Simulation summary

compound  symmetry  case  theory  remark  result  experiment
dimanganese nitride  Pnnm  -  MS2  -  magnetic moment 1.56 Bohr magnetons per atom  -
TaAgCu4  F-43m  -  optB86b-vdW  -  N(E) within ~0.2 eV of EF 0.297 states/eV per atom  -
FePd8  I4/mmm  spins ferromagnetic  DFT (r2SCAN)  -  volume per atom 14.7 Å^3/atom  -
Y2Cr3Al  R-3m  -  PET-OMat-S (machine-learned potential)  -  elastic stiffness c44 35.08 GPa; ω_max(Γ) of the simulation cell 282.5 cm^-1; polycrystalline Poisson's ratio ν (Hill average) 0.314; speed of sound (longitudinal, polycrystalline) 4.285 km s⁻¹; vt (polycrystal) 2.232 km s⁻¹; elastic Debye temperature θD 280.6 K  -
Mo4ReS9Te  Cm  -  HSE06+D3(BJ)  doubtful: the cells may be in different spin or electronic states, so their differences needn't come from the stated change  largest local magnetic moment (spin contribution) 0.766 Bohr magnetons  -
chromium disilicide  Fddd  -  mBJ  -  optical absorption threshold at 10 per micron 0.915 eV; reflectivity at 589 nm 50.07 %; optical constant n at 589 nm 4.342; extinction coefficient κ (λ = 589 nm) 2.499; optical constant n at 193 nm 2.346; extinction coefficient κ (λ = 193 nm) 3.942  CrSi2 (P6222): refractive index = 5.3 (film, optical constants measured by Bost and Mahan)
RbPbRhF6  F-43m  at 4 GPa  hybrid DFT (HSE06)  -  conduction-band effective mass 0.71 m_0  -
LiAgAlGaS4  I-4  -  PET-OMat-S (machine-learned potential)  -  heat of formation -0.91 eV atom⁻¹  -
barium zirconium selenide  I4/mcm  -  DFT (r2SCAN)  doubtful: two programs disagree under PBEsol  isotropic shear modulus μ (Hill approximation) 28.14 GPa; aggregate Young's modulus Y (VRH) 73.51 GPa; elastic stiffness c44 19.35 GPa; polycrystalline Poisson's ratio ν (Hill average) 0.306; speed of sound (longitudinal, polycrystalline) 4.307 km s⁻¹; vt (polycrystal) 2.276 km s⁻¹  -
Zn4SbP3Cl4  Cm  -  r²SCAN+D3(BJ)  -  conduction-band effective mass 0.32 m_0  -
Mg2ZrCu  I4/mmm  -  LAK  doubtful: it includes the strain energy of another functional's geometry  heat of formation -0.07 eV atom⁻¹  -
chlorine  C2/m  -  r²SCAN+D3(BJ)  -  volume per atom 26.9 Å^3/atom  Cl (Cmce): volume = 28.35 Å³/atom (100 K, diffraction)